Computed values

the Ag$_{3}$SiTe$_{4}$ (100) surface in I$\bar{4}$2m, no. 121 (6.2 Å thin film) was studied in hybrid DFT (HSE06), where its DOS near E$_{F}$ (about ±0.2 eV) equals 0.520 states/eV per atom. the Al$_{4}$InAs$_{3}$Sb$_{2}$ (010) surface in Imm2, no. 44 (8.4 Å thin film) was studied in MS-B86bl, where its IP equals 4.9 eV. Within HSE12s+SOC, the CrMoW (100) surface in P4/nmm, no. 129 (4.6 Å thin film) (remark: doubtful) is found to have a DOS near E$_{F}$ (about ±0.2 eV) of 0.840 states/eV per atom. the NbYN$_{2}$ (11$\bar{2}$0) surface in P6$_{3}$/mmc, no. 194 (7.9 Å thin film) was studied in hybrid DFT (HSE06) (remark: doubtful: it includes the strain energy of another functional's geometry), where its surface energy σ equals 2.5 J/m^2. Within HSE12s, the GaCdCuS$_{3}$ (010) surface in Cm, no. 8 (3.8 Å thin film) is found to have a calculated energy gap of 3.0 eV. the IrLiRb$_{2}$H$_{6}$ (11$\bar{2}$0) surface in P$\bar{3}$m1, no. 164 (5.9 Å thin film) was studied in DFT (PBEsol), where its IP equals 3.9 eV. Substitutional lithium on the silver site in In$_{8}$Ag$_{4}$Eu in C2/m, no. 12 (1 in every 8 substituted) was studied in DFT (PBEsol), where its unit-cell parameter a equals 11.46 Å, its lattice constant b equals 9.900 Å, its lattice constant c equals 5.784 Å, its average distance from the dopant site to its 10 nearest neighbors equals 2.912 Å and its ΔV$_{atom}$/V$_{atom}$ equals -0.525 %. A neutral vacant palladium site (next to 5 Pd, 8 Zn and 1 Zr) in Zn$_{5}$Pd$_{4}$Zr in P4/mmm, no. 123 (40-site supercell, all Δμ = 0 relative to the elemental phases) was studied in hybrid DFT (HSE06) (remark: doubtful: it includes the strain energy of another functional's geometry), where its formation enthalpy equals 1.7 eV. Al$_{3}$CuIr$_{2}$Ru$_{2}$ in R$\bar{3}$m, no. 166 was studied in hybrid DFT (HSE06) (remark: doubtful: it includes the strain energy of another functional's geometry), where its formation energy equals -0.7 eV/atom. Within DFT (r2SCAN), the (11-20) surface of BaNiGa2 in R-3m (8.3 Å film) is found to have an average nearest-neighbour interatomic distance of 2.651 Å, a film thickness measured between the outermost atomic centers of 7.043 Å and a minimum interatomic distance of 2.378 Å. the Sn$_{2}$Ni$_{8}$Sb (001) surface in Immm, no. 71 (16.4 Å thin film) was studied in r²SCAN+rVV10, where its calculated energy gap equals 0.0 eV. Pb$_{2}$RuNaO$_{6}$ in P2$_{1}$/c, no. 14 was studied in SevenNet-l3i5 (machine-learned potential), where its bulk modulus B equals 56 GPa. the Ir$_{2}$Y$_{3}$Mg (101) surface in P4/mmm, no. 123 (9.9 Å thin film) was studied in r²SCAN+rVV10, where its DOS near E$_{F}$ (about ±0.2 eV) equals 0.745 states/eV per atom. Within HSEsol, CoMn$_{8}$ in I4/mmm, no. 139 (remark: not the ground state; doubtful) is found to have a calculated energy gap of 0.0 eV. Within hybrid DFT (HSE06), substitutional sodium on the strontium site in SnPt$_{3}$Sr$_{2}$ in R$\bar{3}$m, no. 166 (1 in every 8 substituted) is found to have a DOS near E$_{F}$ (about ±0.4 eV) of 0.326 states/eV per atom. Substitutional manganese on the titanium site in Al$_{5}$CuTi in R3m, no. 160 (1 in every 4 substituted) was studied in hybrid DFT (HSE06) (remark: doubtful), where its energy of substitution equals -0.2 eV. Within SCAN+rVV10, Hf4AlGaN2 in P2/m is found to have a DOS near E$_{F}$ (about ±0.4 eV) of 0.321 states/eV per atom. Within DFT (r2SCAN), a neutral vacant bromine site (site 2 of 2) in Pb$_{2}$NaCsBr$_{6}$ in R3, no. 146 (30-site supercell) is found to have a net spin magnetization integrated over the cell of 1 Bohr magnetons and a highest spin moment of any atom of 0.348 Bohr magnetons. A neutral interstitial boron atom in Co$_{8}$Ge$_{3}$Si$_{5}$ in R3, no. 146 (64-site supercell, all Δμ = 0 relative to the elemental phases) was studied in r²SCAN+rVV10, where its formation enthalpy equals 2.6 eV. Within DFT (PBEsol), AlNi$_{4}$La$_{2}$P$_{3}$ in P$\bar{4}$m2, no. 115 is found to have a DOS near E$_{F}$ (about ±0.4 eV) of 0.566 states/eV per atom. A neutral arsenic interstitial in As$_{10}$Te$_{3}$ in R$\bar{3}$m, no. 166 (As-rich limit, 52-atom supercell) was studied in MS-B86bl (remark: doubtful: it includes the strain energy of another functional's geometry), where its formation enthalpy equals 1.7 eV. Within DFT (r2SCAN), a neutral vacant magnesium site (site 2 of 3) in Ni$_{3}$Mg$_{5}$O$_{8}$ in R$\bar{3}$m, no. 166 (32-site supercell, all Δμ = 0 relative to the elemental phases) (remark: doubtful: two programs disagree under PBEsol) is found to have a formation enthalpy of 7.5 eV. Within DFT (r2SCAN), hcp indium in P6$_{3}$/mmc, no. 194 is found to have an atomic volume of 26 Å3/atom. In experiments on In (I4/mmm), the volume is 26.02 Å³/atom (diffraction). Hf substituting for Te (6-fold site) in Te4O9 in R-3 (1 in 16) was studied in TASK, where its net spin magnetization integrated over the cell equals 2.025 Bohr magnetons and its highest spin moment of any atom equals 0.155 Bohr magnetons. Substitutional hydrogen on the oxygen site (site 1 of 3) in SO$_{3}$ (sulfuric anhydride) in P2$_{1}$/c, no. 14 (1 in every 24 substituted) was studied in rVV10, where its net spin magnetization integrated over the cell equals 1 Bohr magnetons and its highest spin moment of any atom equals 0.177 Bohr magnetons. Within DFT (PBEsol), CuMnZr$_{2}$ in P4/mmm, no. 123 is found to have a unit-cell parameter a of 3.180 Å and a lattice constant c of 6.400 Å. Within DFT (PBEsol), LaBaO$_{2}$I in I4mm, no. 107 is found to have a bulk modulus B of 38 GPa. Within r²SCAN+rVV10, substitutional nickel on the palladium site in Pd$_{2}$LaF$_{8}$ in C2/m, no. 12 (1 in every 6 substituted) (remark: doubtful) is found to have a spin polarization ratio near the Fermi energy of -18.85 % and a net spin magnetization integrated over the cell of 1.678 Bohr magnetons. TiSb$_{4}$ in Cmmm, no. 65 was studied in hybrid DFT (HSE06), where its DOS near E$_{F}$ (about ±0.4 eV) equals 0.498 states/eV per atom and its frequency of the highest optical mode at Γ in the computed cell equals 208.2 cm^-1. Substitutional vanadium on the molybdenum site in 2H-molybdenum diselenide (doped with 25% vanadium) was studied in rVV10, where its net spin magnetization integrated over the cell equals 0.965 Bohr magnetons and its highest spin moment of any atom equals 0.947 Bohr magnetons. TaAgSeS$_{2}$ in Cmcm, no. 63 was studied in MS-PBEl (remark: doubtful: it includes the strain energy of another functional's geometry), where its formation energy referenced to the Cmcm phases of AgTaS$_{3}$ and AgTaSe$_{3}$ equals 10.09 meV/atom. The (110) surface of HfIrSn in F-43m (4.5 Å film) was studied in hybrid DFT (HSE06) (remark: doubtful: it includes the strain energy of another functional's geometry), where its surface energy σ equals 1.7 J/m^2.